{"compound": "WRuCoNi intermetallic", "space_group": "No. 47", "system": "+2% biaxial strain in the (001) plane", "method": "PET-OMat-S (machine-learned potential)", "lowest zone-center optical phonon frequency (negative if imaginary) [1/cm]": 93.38}
{"compound": "thallium thorium tin sulfide Tl2ThSnS4", "space_group": "No. 10", "method": "DFT (PBEsol)", "remark": "doubtful", "hole conductivity effective mass (directional harmonic mean) [mₑ]": 0.284}
{"compound": "lanthanum cobalt germanide LaCoGe3", "space_group": "No. 107", "method": "PET-OMat-S (machine-learned potential)", "atomic volume [Å³/atom]": 19, "measured": "volume = 18.67 Å³/atom (diffraction)"}
{"compound": "titanium telluride TiTe3", "space_group": "No. 11", "method": "r2SCAN+D3(BJ)", "ρ [g cm⁻³]": 6.599, "⟨d_NN⟩ [Å]": 2.805, "lattice parameter a [Å]": 5.889, "cell parameter along the b axis [Å]": 3.744, "length of lattice vector c [Å]": 9.964, "β (conventional cell) [°]": 99.39}
{"compound": "LaAg3Zn", "space_group": "Cm", "method": "BEEF-vdW", "N(E) within ~0.2 eV of E_F [states/eV per atom]": 0.539}
{"compound": "indium gallium aluminum antimonide In2GaAl3Sb6", "space_group": "No. 115", "method": "AK13", "remark": "doubtful", "conduction-band effective mass [mₑ]": 0.10}
{"compound": "Ag2HgGeSe3Te", "space_group": "No. 8", "method": "DFT (r2SCAN)", "atomic volume [Å³/atom]": 28}
{"compound": "KHS", "space_group": "No. 11", "system": "+1.2% biaxial strain in the (001) plane", "method": "DFT (r2SCAN)", "strain energy per atom [meV per atom]": 0.812, "half-trace of the in-plane stress tensor (compression negative) [GPa]": 0.454}
{"compound": "Al4AsS3", "space_group": "I4/mmm", "method": "DFT (r2SCAN)", "N(E) within ~0.2 eV of E_F [states/eV per atom]": 0.318}
{"compound": "Nb4PdAg intermetallic", "space_group": "No. 65", "method": "DFT (r2SCAN)", "atomic volume [Å³/atom]": 17}
{"compound": "Mg3ZnSe4", "space_group": "Amm2", "system": "+2% biaxial strain in the (010) plane", "method": "DD-r2SCANH", "calculated VBM–CBM gap [eV]": 3.8}
{"compound": "ZnCd4SSe4", "space_group": "No. 44", "method": "evGW@r2SCAN", "calculated E_g (direct) [eV]": 1.727}
{"compound": "GaAl4P2As3", "space_group": "I-4m2", "system": "-1.5% uniaxial strain along [110]", "method": "hybrid DFT (HSE06)", "calculated VBM–CBM gap [eV]": 2.0}
{"compound": "Cu2AlBSe4", "space_group": "No. 82", "method": "DFT (PBEsol)", "conduction-band effective mass [mₑ]": 0.13}
{"compound": "CdCN2", "space_group": "No. 122", "method": "GAM", "mean high-frequency relative permittivity": 3.327, "n_avg (long-wavelength limit, mean over directions)": 1.824, "double refraction (n_e − n_o)": 0.399}
{"compound": "HfRh2Ga intermetallic", "space_group": "No. 139", "method": "LAK", "calculated VBM–CBM gap [eV]": 0.0}